| formula | symmetry | system | theory | remark | E_vac − E_VBM [eV] | lab value |
|---|---|---|---|---|---|---|
| rock-salt LaAs(001) surface | - | 12.4 Å thick film | r²SCAN | - | 3.82 | - |
| Zn5S4Te | I-4m2 | (100) surface, 5.8 Å film | LDA | - | 5.16 | - |
| α-Ga2O3(0001) surface | R-3c, no. 167 | 4.5 Å thick film | LDA | - | 6.54 | - |
| Tl3AsSe2S(010) surface | Cm, no. 8 | 4.8 Å thick film | r²SCAN | - | 4.69 | - |
| ilmenite-type MgGeO3(11-20) surface | R-3, no. 148 | 4.9 Å thick film | HSE06@PBE | - | 8.16 | - |
| WMoSe4 | Pmmn, no. 59 | 2D sheet, 1-layer | HSE06+D3(BJ)-ATM | - | 5.58 | - |
| tetragonal BaO2(001) surface | I4/mmm, no. 139 | 10.1 Å thick film | optB86b-vdW | - | 4.58 | - |
| HfZrS4 | C2/m | sheet, 2 layers | HSE06@PBE | - | 6.88 | - |
| AuH4CoO4 | P-1, no. 2 | 2D sheet, 2-layer-thick film | PBEsol | - | 3.42 | - |
| ZrSiO4 | I41/amd | (100) surface, 9.9 Å film | PBEsol | - | 7.50 | - |
| YScInN3 | - | (010)-oriented slab, roughly 7 angstroms thick, using the ordered phase's crystallographic axes | LDA | - | 4.33 | - |
| Ge2BiSbTe5(010) surface | Cm, no. 8 | 12.3 Å thick film | PBE | - | 4.60 | - |
| zinc-blende SiGe | F-43m | (110) surface, 11.8 Å film, hydrogen-capped | LDA | - | 4.55 | - |
| Sn2Ge2SeS7 | - | 2D sheet | HSE03 | doubtful | 6.85 | - |
| α-SnO | P4/nmm, no. 129 | 2D sheet, 1-layer | revPBE+D3 | - | 5.10 | SnO (P4/nmm): ionisation energy 4.65 eV (film, p-type, measured in air, photoelectron spectroscopy in air) |
| orthorhombic GeSe | - | 2D sheet, 3-layer-thick film | rev-vdW-DF2 | - | 4.71 | GeSe (orthorhombic (GeS-type, Pnma)): ionisation energy 5.47 eV (photoemission) |
| β-Si3N4 | P63/m | (0001) surface, 4.4 Å film | PBEsol | - | 5.88 | - |
| β-Ge3N4(0001) surface | P63/m, no. 176 | 4.7 Å thick film | LDA | - | 6.29 | - |
| 3R-MoSe2 | - | 2D sheet, 5-layer-thick film | HSE06@PBE | doubtful | 4.81 | - |
| orthorhombic YbH2(001) surface | - | 9.8 Å thick film | PBEsol | 4f levels left out | 4.34 | - |
| rock-salt NaCl(110) surface | Fm-3m, no. 225 | 6.0 Å thick film | PBE0@PBE | - | 7.52 | NaCl (Fm-3m): ionisation energy 8.54 eV (photoelectric threshold) |
| Al2TeSe | - | 2D sheet | PBEsol | doubtful | 5.20 | - |
| Na3I2Br | P-6m2 | (11-20) surface, 6.5 Å film | PBE+D3(BJ) | - | 5.60 | - |
| Ga3AsSb2(100) surface | I-4m2, no. 119 | 4.2 Å thick film | AM05 | - | 4.66 | - |